HSEsol gives AlSi₂ON₃ (space group P6₃/m, #176) a theoretical smallest valence-to-conduction band separation at the same k-point of 4.76 eV, a mass density of 3.17 g/cm3 and an energy relative to the most stable decomposition products of 41 meV per atom. In the lab, it shows a band gap of 6.2 eV (beta-sialon, ceramic) and a density of 3.123 g/cm³ (β, calculated from lattice parameters).